compound; space group; case; experiment; method; remark; result
HgHfF6; R-3; -; -; GGA-PBEsol; doubtful; frequency of the lowest Γ-point optical mode (negative values denote imaginary frequencies) 44.89 cm⁻¹
BeHg3Te4; P-43m; -; -; PET-OMat-S (machine-learned potential); -; formation enthalpy -0.18 eV per atom
ordered V3Mo0.5W1.5; Amm2; -; -; r²SCAN; -; "ρ_calc 11.16 g/cm^3; mean nearest-neighbour (NN) spacing 2.632 Å; lattice constant a 4.323 Å; unit cell dimension b 4.334 Å; c-axis length 15.13 Å; average bond length from W to its 8 closest atoms 2.644 Å"
KTl2InBr4; P2/m; -1.6% biaxial strain in the (100) plane; -; PBE0; -; computed electronic band gap 3.04 eV
Sc2InAlN4; R3m; -; -; r²SCAN; -; harmonic mean of the directional hole effective masses 0.627 m_e
Zr2InC; R3m; -; -; GGA-PBEsol; -; mean atomic volume 17.9 Å3/atom
Hf2SnS5Se; P3m1; -; -; rVV10; -; formation enthalpy -1.23 eV per atom
A15-type V3Ge; -; -; -; rev-vdW-DF2; -; D(E) averaged from about 0.2 eV below to about 0.2 eV above EF 1.596 states/eV per atom
CdHgBi2As2; Pm; -; -; PET-OMat-S (machine-learned potential); -; mean atomic volume 28.5 Å3/atom
LiVF6; C2/m; [001] axis strained uniaxially by +1.2%; -; PET-OMAD-S (machine-learned potential); -; mean atomic volume 13.5 Å3/atom
PtRhIn2; P4/mmm; -; -; RPA@r²SCAN; -; formation enthalpy -0.50 eV per atom
elpasolite caesium silver bismuth bromide; -; -; band gap 2.05 eV (cubic double perovskite, powder, UV-Vis absorption); AM05; -; computed electronic band gap 1.27 eV
TaNbW2B2; Pm; -; -; HSE; -; D(E) averaged from about 0.4 eV below to about 0.4 eV above EF 0.270 states/eV per atom
MgLaAgAu; R3m; -; -; r²SCAN+SOC; -; formation enthalpy -0.55 eV per atom
K2NiF4-type dibarium stannate; -; -0.8% (001) biaxial strain; -; r²SCAN; -; "frequency of the lowest Γ-point optical mode (negative values denote imaginary frequencies) 92.85 cm⁻¹; average ε∞ 3.987; direction-averaged n(0) 1.997; birefringence Δn (ne − no) 0.025"
CaSr2As2; P-3m1; -; -; WC; -; harmonic mean of the directional hole effective masses 0.230 m_e